Simulation summary

## Sc<sub>4</sub>In<sub>3</sub>N<sub>7</sub> (scandium indium nitride) (space group No. 160), -4.5% axial strain in the [0001] direction
HSE06 results
calculated minimum direct band gap: 2.664 eV

## Zr-Sc-V compound ZrScV<sub>10</sub> (space group No. 12)
PBEsol results
DOS near E<sub>F</sub> (about ±0.4 eV): 1.581 states/eV per atom

## ZnO2 (space group Pa-3)
AM05 results
remark: without LO-TO splitting
highest Γ-point phonon frequency: 870 cm-1

## Rh-Ga-Al-Sn compound Rh<sub>4</sub>GaAlSn<sub>2</sub> (space group No. 47)
HSE12s results
DOS near E<sub>F</sub> (about ±0.2 eV): 0.263 states/eV per atom
Hill shear modulus: 66.59 GPa
E<sub>VRH</sub>: 179.2 GPa
ν<sub>H</sub>: 0.345
isotropic aggregate V<sub>P</sub>: 5.215 km s⁻¹
shear sound speed (polycrystalline): 2.535 km s⁻¹

## Mg<sub>2</sub>SeTe (space group No. 166)
optB88-vdW results
elastic constant C<sub>13</sub>: 30.13 GPa
elastic constant C<sub>33</sub>: 105.5 GPa
elastic constant C<sub>44</sub>: 39.91 GPa
ν<sub>H</sub>: 0.216
isotropic aggregate V<sub>P</sub>: 4.917 km s⁻¹
shear sound speed (polycrystalline): 2.959 km s⁻¹

## Hf<sub>2</sub>PtS<sub>4</sub>Se<sub>2</sub> (space group No. 156)
HSE06+D3(BJ) results
calculated minimum direct band gap: 1.684 eV
Hill shear modulus: 35.44 GPa
E<sub>VRH</sub>: 86.12 GPa
elastic constant C<sub>11</sub>: 165.8 GPa
elastic constant C<sub>12</sub>: 36.36 GPa
elastic constant C<sub>13</sub>: 17.46 GPa

## Sr<sub>3</sub>In<sub>4</sub>O<sub>9</sub> (strontium indium oxide) (space group No. 146)
r2SCAN results
mean atomic volume: 14.7 Å^3/atom

## Zr2S3Te (space group P3m1)
vdW-DF-C09 results
DOS near E<sub>F</sub> (about ±0.2 eV): 0.255 states/eV per atom

## BN (space group No. 187), at a pressure of 4.5 GPa
rev-vdW-DF2 results
lowest Γ-point phonon frequency excluding acoustic modes (imaginary reported as negative): 74.79 cm-1

## theta-Al2O3 (space group C2/m), -1.5% uniaxial strain along [010], other dimensions held
rigid-ion Morse (force field) results
strain energy: 2.486 meV per atom
σ (uniaxial, tension positive): -6.079 GPa

## BeO (beryllium oxide) (space group No. 136), biaxial ε<sub>∥</sub> = +2%, (110) plane
LDA (VWN) results
calculated band gap: 6.78 eV
expt.: unstrained BeO (adamantine): band gap = 10.5 eV (300 K)

## Fe-Pd compound FePd (space group No. 70)
r2SCAN results
remark: doubtful: the result may have an error that comes from the set-up or the analysis
Γ-point frequency of the computational cell's topmost phonon branch: 219.7 cm-1

## orthorhombic perovskite BiInO<sub>3</sub> (space group No. 33), biaxial ε<sub>∥</sub> = +1.5%, (010) plane
r2SCAN0 results
calculated minimum direct band gap: 5.418 eV

## Ca<sub>4</sub>SeTe<sub>3</sub> (space group No. 65), -3% axial strain in the [010] direction
r2SCAN results
unit-cell parameter a: 8.917 Å
lattice parameter b: 12.17 Å
lattice parameter c: 4.454 Å
crystal density: 4.275 g cm⁻³
mean nearest-neighbour (NN) spacing: 3.023 Å
d<sub>min</sub>(Te–first shell): 3.043 Å

## Hg<sub>2</sub>InAlF<sub>4</sub> (mercury indium aluminum fluoride) (space group No. 1)
PBEsol results
shear sound speed (polycrystalline): 0.676 km s⁻¹
elastic Debye temperature θ<sub>D</sub>: 79.84 K

## B2 LuZn
HSE06 results
mean atomic volume: 21.6 Å^3/atom
expt.: volume = 21.27 Å³/atom (diffraction)